When YbMg2Sb2 (P-3m1) is measured, the volume is 28.24 Å³/atom (diffraction). Within r2SCAN+rVV10, YbMg2Sb2 in P-3m1, no. 164 is found to have an average volume per atom of 27.5 Å3/atom.
BaMg4Ga2 in Cmmm, no. 65 was studied in r²SCAN, where its average volume per atom equals 24.9 Å3/atom.
Within r²SCAN, Th2BeC2 in I4/mmm, no. 139 is found to have an average volume per atom of 17.1 Å3/atom.
Within r²SCAN, Ta3NbFe8 in R3m, no. 160 is found to have an average volume per atom of 13.5 Å3/atom.
Within r²SCAN, YRhAs in P21/m, no. 11 is found to have an average volume per atom of 18.4 Å3/atom.
C12H10Cl3NO3S in P21/m, no. 11 was studied in r2SCAN+rVV10, where its average volume per atom equals 11.4 Å3/atom.
Mg6PtZn in I4/mmm, no. 139 was studied in r²SCAN, where its average volume per atom equals 19.1 Å3/atom.
Within r²SCAN, Hf5Zr5Sn6 in Amm2, no. 38 is found to have an average volume per atom of 22.3 Å3/atom.
Within r2SCAN+U, CoTiWO6 in P-31c, no. 163 is found to have an average volume per atom of 10.9 Å3/atom.
Zn8GaAl2 in C2/m, no. 12 was studied in r²SCAN, where its average volume per atom equals 15.0 Å3/atom.
Within r²SCAN, Li2MgRuO4 in P2/m, no. 10 is found to have an average volume per atom of 9.2 Å3/atom.
Within r²SCAN, FrCu3O2 in P-3m1, no. 164 is found to have an average volume per atom of 21.7 Å3/atom.
Eu2GdSbO6 in I4/m, no. 87 was studied in r²SCAN, where its average volume per atom equals 14.3 Å3/atom.
Within r²SCAN, CeAgSi2 in Cmcm, no. 63 is found to have an average volume per atom of 19.7 Å3/atom.
CaMg5Cl12 in C2/m was studied in r2SCAN+rVV10, where its average volume per atom equals 23.0 Å3/atom.
Within r²SCAN, CuNiCo4Se8 in F-43m, no. 216 is found to have an average volume per atom of 17.3 Å3/atom.